| compound | space group | system | theory | remark | result | experiment |
|---|---|---|---|---|---|---|
| zinc-blende BP | F-43m, cubic | biaxial ε_∥ = -2.4%, (110) plane | GW (G₀W₀@PBE) | - | theoretical direct band gap 3.989 eV | BP (F-43m): smallest direct gap 4.25 eV (film, photo- and electroreflectance) |
| GaAl | R-3m | - | r2SCAN+rVV10 | - | DOS within ~0.2 eV of E_F 0.398 states/eV per atom | - |
| PbSiPAs | R3m, rhombohedral | - | r2SCAN+rVV10 | - | theoretical energy gap 0.0 eV | - |
| HfPtS4 (hafnium platinum sulfide) | P2/m, monoclinic | biaxial ε_∥ = -0.75%, (100) plane | GW (G₀W₀@PBE) | - | theoretical energy gap 1.3 eV | - |
| IrCu intermetallic | Pm-3m, cubic | - | DFT (r2SCAN) | - | D_calc 16.49 g/cm^3; average nearest-neighbor distance 2.558 Å; length of lattice vector a 2.953 Å; d_min(Ir–any atom) 2.558 Å | - |
| RuAgCu intermetallic | P3m1, trigonal | - | PW91 | - | DOS within ~0.2 eV of E_F 0.927 states/eV per atom | - |
| MgGeO3 | Cm | +0.5% uniaxial strain along [100] | DFT (PBEsol) | doubtful: the gap is so narrow that the bands may be inverted | m_e* 0.23 m0 | - |
| NiAgCo2 intermetallic | P4mm, tetragonal | - | EAM (force field) | - | bulk modulus K 138 GPa | - |
| Al2NAs | Pm, monoclinic | - | DFT (PBEsol) | - | avg. 1NN shell distance (Al site) 2.070 Å | - |
| EuMnO2 | R-3m | - | DFT (PBE) | not the ground state; doubtful | DOS within ~0.2 eV of E_F 0.903 states/eV per atom; spin polarization around the Fermi energy 63.89 % | - |
| Mn6ZnInC2 (manganese zinc indium carbide) | P4/mmm, tetragonal | - | WC | - | magnetization M 1.0 μB per atom | - |
| Ta3Si | Pm-3n | on the lattice of Mo3Si | BLYP | - | DOS within ~0.2 eV of E_F 1.060 states/eV per atom | - |
| MnZn7O8 (manganese zinc oxide) | P3m1, trigonal | - | PBE+U | - | ΔH_f -1.8 eV/atom | - |
| PbMn4SeTe4 | R3m | - | DFT (PBEsol) | - | V/N 31 A^3/atom | - |
| CdCuMnO4 (cadmium copper manganese oxide) | Cmcm, orthorhombic | - | PBE+U | - | length of lattice vector a 6.011 Å; lattice constant b 9.025 Å; unit-cell edge length c 6.659 Å | - |
| CsKTeCl6 | F-43m, cubic | under uniaxial strain of -2% in the [110] direction | HSE06@PBE | - | theoretical direct band gap 3.628 eV | - |
| W3VSe2Te6 | Pm, monoclinic | - | PBE+D3(BJ) | - | avg. NN distance at the V site (8 neighbors) 2.694 Å | - |
| La2LuAlO6 (lanthanum lutetium aluminum oxide) | C2/m, monoclinic | +1.6% [001] uniaxial strain, lateral dimensions fixed | DFT (r2SCAN) | - | m_e* 1.12 m0 | - |
| 4H-SnS2 | - | - | MACE-MPA-0+D3(BJ) (machine-learned potential) | - | V/N 22 A^3/atom | - |
| rock-salt CeSb | - | biaxial ε_∥ = -1%, (001) plane | DFT (PBEsol) | - | avg. Fermi velocity v_F 0.763 10⁵ m/s; maximum local spin moment 0.658 μB; strain-induced change in total energy 3.548 meV per atom; avg. in-plane stress (+ = tension) -1.815 GPa | unstrained CeSb (Fm-3m): ordered moment 2 μB (for Ce, roughly) |
| GePb3C3Sn | Pm, monoclinic | biaxial ε_∥ = -1%, (100) plane | MACE-MPA-0 (machine-learned potential) | - | V/N 21 A^3/atom | - |
| SnSi2C3 | I-4m2, tetragonal | biaxial ε_∥ = -2.4%, (001) plane | DFT (PBEsol) | - | strain-induced change in total energy 15.92 meV per atom; avg. in-plane stress (+ = tension) -9.005 GPa | - |
| CuAlO2 | P3m1 | - | DFT (PBE) | - | V/N 11 A^3/atom | CuAlO2 (R-3m): volume 10.04 Å³/atom (diffraction) |
| Sr2ZrHfO6 (strontium zirconium hafnium oxide) | Fm-3m, cubic | - | DFT (PBE) | - | m_e* 0.48 m0 | - |